Calculated properties

formula & space group & case & theory & remark & result & observed \\
\hline
AlMg6Sn & P4/mmm & +1.5% (100) biaxial strain & vdW-DF2 & - & density of states within about 0.2 eV of the Fermi level 0.442 states/eV per atom; energy relative to the unstrained cell 2.082 meV/atom; mean in-plane stress, positive in tension 0.915 GPa & - \\
ordered Cd0.5Zn0.5Se0.75Te0.25 & C2 & +0.5% (001) biaxial strain & GW (G₀W₀@r2SCAN) & - & calculated band gap 1.7 eV & - \\
AlIn2Sb3 & I4/mmm & - & MACE-MPA-0 (machine-learned potential) & - & volume 27 Å³/atom & - \\
CaGe2Ni & Cmcm & - & SOGGA & - & volume 18 Å³/atom & - \\
Co2PuSi2 & Fmmm & uniaxial strain ∥ [100]: +1.5% & r²SCAN & - & calculated band gap 0.0 eV & - \\
C18H8N4O2 & C2/m & uniaxial strain ∥ [100]: -2% & rVV10 & doubtful & hole mass (harmonic mean over directions) 1.842 m_e & - \\
Ni3Pt4W2 & C2/m & +2.4% [100] uniaxial strain, lateral dimensions fixed & r²SCAN & - & density of states within about 0.2 eV of the Fermi level 0.454 states/eV per atom; energy relative to the unstrained cell 9.919 meV/atom; uniaxial stress, positive in tension 9.299 GPa & - \\
Nb3V & Cmcm & -1% uniaxial strain along [001] & BEEF-vdW & - & volume 17 Å³/atom & - \\
Ag3NO3Se & R3c & - & MACE-MPA-0 (machine-learned potential) & - & shear modulus (Hill average) 8.85 GPa; Young's modulus (Hill average) 24.62 GPa; elastic constant C11 58.16 GPa; elastic constant C12 34.12 GPa; elastic constant C13 30.04 GPa; elastic constant C33 42.09 GPa & - \\
AlVCl4I2 & C2/m & on the lattice of VCrCl4I2 & rVV10 & - & net magnetic moment 0.2 μB/atom & - \\
alpha-CF4 & - & pressure: 0.5 GPa & LDA & - & volume 11 Å³/atom & CF4 (C2/c) at ambient pressure: volume 13.32 Å³/atom (diffraction) \\
CuIn3P2Te2 & P-4m2 & - & PET-MAD-S 1.6+D3(BJ) (machine-learned potential) & - & shear modulus (Hill average) 24.29 GPa; Young's modulus (Hill average) 63.91 GPa; elastic constant C11 95.82 GPa; elastic constant C12 28.86 GPa; elastic constant C13 48.25 GPa; elastic constant C33 78.18 GPa & - \\
ordered MoSn0.5Ge0.5 & R3m & - & GGA-PBEsol & - & volume 17 Å³/atom & - \\
CoMnNiPt & Pmmm & - & vdW-DF2 & - & net magnetic moment 1.2 μB/atom & - \\
CrCd3 & Pm-3m & - & GGA-PBEsol & not the ground state & formation energy 0.3 eV/atom & - \\
Al3In3P5Sb & P3m1 & +3% (10-10) biaxial strain & r²SCAN & - & volume 25 Å³/atom & - \\
beta-Sn & I41/amd & +2.4% uniaxial strain along [001] & HSE & - & density of states within about 0.2 eV of the Fermi level 0.406 states/eV per atom; mean Fermi velocity 14.19 10⁵ m/s & - \\
PSb5 & - & freestanding sheet & SevenNet-l3i5 (machine-learned potential) & doubtful: it relaxed to a cell whose proportions differ from the given one's by over 8% & formation energy 0.1 eV/atom & - \\
Ge2InTe3 & Immm & +3% (001) biaxial strain & HISS+SOC & - & density of states within about 0.2 eV of the Fermi level 0.341 states/eV per atom & - \\
ordered Hg0.6Zn0.4S & R3m & - & r²SCAN & - & volume 23 Å³/atom & - \\
Ca4HfO8Pt & P2/m & - & HSE & - & calculated smallest direct gap 3.225 eV; median energy of the optical transitions 10.10 eV & - \\
Cr2Ta5 & R-3m & +1.5% (0001) biaxial strain & r²SCAN & - & density of states within about 0.2 eV of the Fermi level 1.004 states/eV per atom; energy relative to the unstrained cell 7.102 meV/atom; mean in-plane stress, positive in tension 4.702 GPa & - \\
simple cubic Si & - & +2.25% biaxial strain in (001), no Poisson relaxation & GFN1-xTB (tight binding) & - & density of states within about 0.2 eV of the Fermi level 0.661 states/eV per atom; mean Fermi velocity 7.906 10⁵ m/s; energy relative to the unstrained cell 14.78 meV/atom; mean in-plane stress, positive in tension 5.722 GPa & - \\
Ge3Se4 & C2/m & - & r²SCAN & - & shortest distance from Se to its first shell of neighbours 2.590 Å; longest distance from Se to its first shell of neighbours 2.839 Å & - \\